DFT results

Calculations on interstitial B in dititanium carbide (Ti$_{2}$C) (Fd$\bar{3}$m, No. 227) with DFT-r2SCAN yield a binding energy for single-B insertion of 0.86 eV, a volume occupied by a single inserted B atom of 5.3 Å^3 and a total magnetic moment of the cell with one extra B atom relative to the pristine cell of 0.00 μB.
Calculations on Ta3In (Fm-3m) with DFT-r2SCAN yield a ρ$_{calc}$ of 14.67 g/cm^3, a decomposition energy (negative if stable) of 164 meV atom⁻¹, a cohesive energy of 6.41 eV atom⁻¹ and a density of states at the Fermi energy of 0.43 per eV per atom.
Calculations on N$_{4}$Ti$_{6}$Zn (Cmcm, No. 63) with r2SCAN+rVV10 yield a bulk modulus K of 220 GPa.
Calculations on MgCd3S4 (Pmn21) with DFT-r2SCAN yield a ρ$_{calc}$ of 4.13 g/cm^3, a decomposition energy (negative if stable) of 5 meV atom⁻¹ and a cohesive energy of 3.10 eV atom⁻¹.
With r2SCAN+rVV10, we obtain for BaO$_{6}$SeSr$_{2}$ (P2$_{1}$/c, No. 14) (spin-restricted) a formation energy from the elements of -2.28 eV atom⁻¹.
With HSE06, as a correction to r2SCAN+rVV10, we obtain for the (11$\bar{2}$0) face of magnesium hafnate (MgHfO$_{3}$) (R3c, No. 161) (remark: about 0.4 eV less on a face of like energy) an ionization energy (HSE06) of 8.40 eV and an electron affinity χ calculated with HSE06 of 1.40 eV.
With DFT-r2SCAN, we obtain for the (10$\bar{1}$0) face of C14 Fe$_{2}$Hf (P6$_{3}$/mmc, No. 194) a r²SCAN ΔE$_{ads}$(O) of -3.225 eV.
Calculations on Al$_{2}$Ga$_{3}$Ti$_{3}$ (Pmmm, No. 47) with DFT-r2SCAN yield a ρ$_{calc}$ of 5.42 g/cm^3, a decomposition energy (negative if stable) of 27 meV atom⁻¹, a cohesive energy of 4.19 eV atom⁻¹ and a density of states at the Fermi energy of 0.49 per eV per atom.
With r2SCAN+rVV10, we obtain for ZnSO4 (F-43m) a cell volume per atom of 19.6 Å³ per atom. As measured, ZnSO4 (Pnma) has a volume of 11.55 Å³/atom (diffraction).
Calculations on Ag$_{2}$P$_{2}$Si (I$\bar{4}$2d, No. 122) with DD-RSH-CAM with spin-orbit coupling yield a calculated lowest direct band-to-band transition energy minus band gap in DD-RSH-CAM of 0.02 eV.
With DFT-HSE06, we obtain for ferroelectric barium aluminate a calculated band gap E$_{g}$ of 5.80 eV. When BaAl2O4 (P63) is measured, the optical gap is 6.5 eV (roughly, at 10 K, by ultraviolet excitation spectroscopy, on a powder).
With r2SCAN+rVV10, we obtain for Hf$_{2}$ScSn (Cmcm, No. 63) a bulk modulus K of 105 GPa.